Simulation summary

formula	space group	case	method	remark	result	experiment
CdHgSeTe	R3m	-	PBE0	-	volume 32.2 Å³ per atom	-
Cd4HgTe2Se3	Cm	-1.5% biaxial strain in the (100) plane	r²SCAN	-	volume 31.0 Å³ per atom	-
PtPd$_{6}$Hg	P4/mmm	-	GGA-PBEsol	-	volume 15.2 Å³ per atom	-
Mn2Ir4TlAl	P4/mmm	-	GGA-PBEsol	not the ground state	formation energy -0.16 eV per atom	-
Zr$_{5}$Al$_{3}$	I4/mcm	-	LDA	doubtful: it includes the strain energy of another functional's geometry	formation energy -0.36 eV per atom	formation enthalpy = -384 kJ/mol (Knudsen effusion)
Ni$_{5}$Al$_{3}$	P3m1	-	r²SCAN	-	volume 12.0 Å³ per atom	-
PtCu$_{3}$	Pmm2	under uniaxial strain of -3% in the [010] direction, other dimensions fixed	MEAM (force field)	doubtful: it relaxed to a cell whose proportions differ from the given one's by over 8%	energy relative to the unstrained cell 9.174 meV/atom; uniaxial stress, positive in tension -7.940 GPa	-
MoPtAgAl	F$\bar{4}$3m	-	PBEsol+DMFT	-	calculated band gap 0.00 eV	-
Nb$_{3}$Ru$_{4}$In	R$\bar{3}$m	biaxially strained by +1.5% in the (0001) plane	HSE12s	-	density of states within about 0.2 eV of the Fermi level 0.688 states/eV per atom; energy relative to the unstrained cell 9.381 meV/atom; mean in-plane stress, positive in tension 6.236 GPa	-
TlLi$_{2}$BiCl$_{6}$	R$\bar{3}$	under 2 GPa	GLLB-SC	-	electron effective mass 0.84 electron masses	-
MgZn$_{2}$SeTe$_{2}$	P3m1	-	GGA-PBEsol	-	electron effective mass 0.10 electron masses	-
TiSiC2	P63mc	-	SCAN	-	calculated smallest direct gap 1.195 eV	-
LuRu	Pm$\bar{3}$m	using the ScRu cell parameters	r²SCAN	-	calculated band gap 0.00 eV	-
Nb$_{3}$Al$_{2}$	P4/mbm	under 20 GPa	r²SCAN	-	density of states within about 0.2 eV of the Fermi level 0.342 states/eV per atom	-
BaSr$_{2}$Ti$_{3}$O$_{9}$	P4/mmm	-	HSE	-	calculated smallest direct gap 3.547 eV	-
V$_{2}$Pt$_{3}$S$_{4}$Se$_{6}$	P3m1	biaxially strained by +0.75% in the (0001) plane	r²SCAN+D3(BJ)	-	volume 20.0 Å³ per atom	-
Y$_{2}$ZnIn	Amm2	-	LDA	doubtful: it includes the strain energy of another functional's geometry	energy relative to the P4/mmm structure 68.78 meV/atom	-
CSe$_{2}$	Pa$\bar{3}$	-	LAK	doubtful: it includes the strain energy of another functional's geometry	energy relative to the Pbcn structure -7.70 meV/atom	-
Pb$_{3}$WO$_{6}$	Fm$\bar{3}$m	under 3 GPa	GGA-PBEsol	-	volume 15.3 Å³ per atom	-
LaB4C4	P-6m2	+1.2% biaxial strain in the (0001) plane	MS1	-	volume 13.3 Å³ per atom	-
AgGaSe$_{2}$	Ama2	-	LDA	doubtful: it includes the strain energy of another functional's geometry	formation energy -0.29 eV per atom	AgGaSe2 (I-42d): formation enthalpy = -239.4 kJ/mol (298 K, EMF)
Cr$_{3}$FeCo$_{4}$	P2$_{1}$/m	-	SG4	doubtful: it includes the strain energy of another functional's geometry	energy relative to the Fmm2 order 0.622 meV/atom	-
Gd2CuO4	I4/mmm	-2.4% uniaxial strain along [100]	GGA-PBEsol	-	lattice constant c 11.82 Å; density 8.435 g/cm³; mean distance to the nearest neighbour 2.101 Å; shortest distance from Cu to its first shell of neighbours 1.883 Å; longest distance from Cu to its first shell of neighbours 1.955 Å; mean transverse strain 0.830 %	unstrained Gd2CuO4 (tetragonal, I4/mmm): a = 3.89, c = 11.85 Å
Al$_{3}$B$_{4}$P$_{5}$As$_{2}$	Imm2	biaxially strained by +1.5% in the (010) plane	r²SCAN	-	calculated band gap 0.31 eV	-
C$_{7}$H$_{3}$F$_{2}$N	P2$_{1}$/m	under 6 GPa	PBEsol0	-	calculated smallest direct gap 4.760 eV	-
AlB$_{4}$N$_{5}$	I$\bar{4}$m2	biaxially strained by -1.5% in the (100) plane	HSE	-	lattice constant c 18.81 Å; density 3.604 g/cm³; mean distance to the nearest neighbour 1.588 Å; shortest distance from N to its first shell of neighbours 1.560 Å; longest distance from N to its first shell of neighbours 1.588 Å; strain normal to the (100) plane 0.432 %	-
BaSnScNbO$_{6}$	R3m	-	SevenNet-0 (machine-learned potential)	-	formation energy -2.69 eV per atom	-
Ti$_{4}$Co$_{2}$AgIn$_{4}$	P2/m	-	GGA-PBEsol	-	volume 17.1 Å³ per atom	-
BaCuSbTe$_{3}$	P2$_{1}$/m	-	GGA-PBEsol	-	volume 31.5 Å³ per atom	-
Pb$_{2}$Si$_{2}$CGe$_{3}$	Cmm2	-	LDA	-	volume 22.3 Å³ per atom	-
MgPb$_{3}$TeS$_{2}$Se	P1	under 0.5 GPa	HSE	-	lattice constant a 7.414 Å; lattice constant b 8.437 Å; lattice constant c 8.535 Å; density 6.983 g/cm³; mean distance to the nearest neighbour 2.761 Å; shortest distance from Te to its first shell of neighbours 2.877 Å	-
CuIn$_{4}$ScO$_{8}$	F$\bar{4}$3m	-	MACE-MPA-0 (machine-learned potential)	-	longitudinal speed of sound in a polycrystal 5.437 km/s; transverse speed of sound in a polycrystal 2.698 km/s; elastic Debye temperature 378.6 K	-